Computed values

compound & space group & theory & C33 [GPa] & C44 [GPa] & C66 [GPa] & lab value \\
\hline
cubic Cl$_3$CsPb & Pm$\bar{3}$m & vdW-DF2 & 50.8 & 4.9 & 4.9 & C44 5.04 GPa (by ultrasound) \\
NaSi3BO8 & P-1 & revPBE+D3 & 112 & 55.0 & 36.9 & - \\
CHf$_2$Sn MAX phase & - & r2SCAN+D3 & 271 & 109 & 99.5 & - \\
wurtzite AlN & - & B3LYP & 390 & 126 & 140 & C33 389 GPa, C44 125 GPa (wurtzite, 298 K), C66 135 GPa (wurtzite, 300 K, obtained as (C11-C12)/2) \\
NiO & Fm-3m & PBE0 & 391 & 93.3 & 93.3 & C44 110 GPa \\
gamma-Ni$_2$O$_4$Si & - & optB86b-vdW & 344 & 84.8 & 84.8 & C44 106 GPa (spinel, single crystal, 298 K) \\
hcp Mg & P6$_3$/mmc & HSE06+D3 & 86.3 & 26.6 & 21.6 & C33 61.7 GPa (hcp, single crystal, 298 K), C44 16.4 GPa (experimental value quoted from the AIP Handbook), C66 17 GPa (single crystal) \\
diamond cubic Si & - & DFT-HSE06 & 169 & 81.5 & 81.5 & C33 166.1 GPa (single crystal, sample axes, axes 1 and 2 not cube axes, laser ultrasonics group velocity), C44 79 GPa (diamond, single crystal, 298 K, p-type, 160 ohm cm, Debye-Sears effect) \\
hexagonal Bi$_2$Ge$_3$O$_9$ & P6$_3$/m & r2SCAN0 & 75.9 & 30.9 & 50.6 & - \\
B1 LaS & - & vdW-DF2 & 162 & 21.6 & 21.6 & - \\
CsCl-type CdTm & - & PBE0 & 88.4 & 56.0 & 56.0 & - \\
spinel Cr$_2$S$_4$Zn & Fd$\bar{3}$m & HSEsol & 153 & 57.3 & 57.3 & - \\